First-principles data

Cu1 Zn1 [Pmmn] | hybrid DFT (HSE06) (remark: doubtful: it relaxed to a cell whose proportions differ from the given one's by over 8%) | electronic DOS in a window of about ±0.2 eV centered on the Fermi energy: 0.204 states/eV per atom | average Fermi velocity: 14.02 10⁵ m/s
Ga1 O8 P2 Sr1 [C2/m] | OFR2 (remark: doubtful: it includes the strain energy of another functional's geometry) | formation energy: -2.25 eV/atom
Au3 Cu2 [R-3m] | HISS | electronic DOS in a window of about ±0.2 eV centered on the Fermi energy: 0.223 states/eV per atom
Be2Sn2P3As [C2] | vdW-DF2 | bulk modulus B: 61 GPa
PdPtB [P2/m] | HISS | calculated VBM–CBM gap: 0.00 eV
VSn2S4Se2 [C2/m] | vdW-DF | net magnetic moment μ: 0.12 μB per atom
Co1 In6 Ni1 [P4/mmm] | PET-OMat-S (machine-learned potential) | cell volume per atom: 21.5 Å³/atom
X2-scandium oxyorthosilicate, -0.75% biaxial strain in the (001) plane | DD-r2SCANH | calculated minimum direct energy gap: 7.667 eV
Ga1 In1 P2 [R3m], R3m order with 25% unlike pairs | PET-MAD-S 1.6+D3(BJ) (machine-learned potential) | formation energy: -0.40 eV/atom
HgBeS2 [R3m] | DFT (r2SCAN) | reciprocal of the direction-averaged inverse hole effective mass: 0.408 m_0
C3 Cu2 S3 [P-1] | DFT (PBEsol) | formation energy: 0.03 eV/atom
Ru3Co4Ni [Pm] | MACE-MPA-0 (machine-learned potential) | cell volume per atom: 12.2 Å³/atom
Au2 Sr1 [P6/mmm] | PET-OMat-S (machine-learned potential) | cell volume per atom: 26.5 Å³/atom; vs measured: Au2 Sr1 (Imma): volume 24.15 Å³/atom (diffraction)
Nb4Mo2Si3Ge [Amm2] | hybrid DFT (HSE06) | electronic DOS in a window of about ±0.4 eV centered on the Fermi energy: 0.479 states/eV per atom
coesite (silica), +1% biaxial strain in the (100) plane | DFT (PBEsol) | electron effective mass: 0.47 m_0; vs measured: SiO2 (amorphous): electron mass 0.5 m_e (film, tunnelling effective mass, thermally grown thin oxide, Fowler-Nordheim tunnelling)
Zn1 Zr5 [P4/mmm] | MACE-MPA-0 (machine-learned potential) | formation energy: -0.08 eV/atom